Crystal	Space group	System	Functional	Remark	Result	expt.
Al₇PAs₂Sb₄	R3m, no. 160	at 6 GPa	r²SCAN+D4	-	volume per atom 24.0 A^3/atom	-
C7H11NO5	P-1	-2% uniaxial strain along [010]	r2SCAN	doubtful	average electron effective mass 7.41 m_0	-
M-YNbO₄	-	shear strain of +3.38% between the [100] and [010] directions	LDA	-	calculated direct gap Eg,dir 3.752 eV	unstrained YNbO4 (C2/c): band gap 4.1 eV (powder, absorption edge and luminescence excitation)
stannite-type Cu₂HgGeS₄	-	uniaxially strained by -1% along [100]	PBEsol+SOC	-	volume per atom 19.4 A^3/atom	unstrained Cu2HgGeS4 (I-42m): volume 19.84 Å³/atom (diffraction)
anatase TiO2	I41/amd	-2% biaxial strain in the (001) plane	GFN1-xTB (tight binding)	-	ΔE vs. the undeformed cell 5.622 meV per atom; average in-plane normal stress (+ tensile, − compressive) -4.383 GPa	-
Tl₂PdF₃Br	Amm2, no. 38	shear strain of +4.5% between the [001] and [100] directions	HSE06	-	calculated energy gap 2.91 eV	-
Pb₂CdSnSe₂S₂	Pm, no. 6	-0.8% biaxial strain parallel to (100)	r2SCAN	-	calculated energy gap 0.00 eV	-
BaEuAg2Cu2Ge4	C222	-	HSEsol	-	magnetization M 0.70 μB per atom	-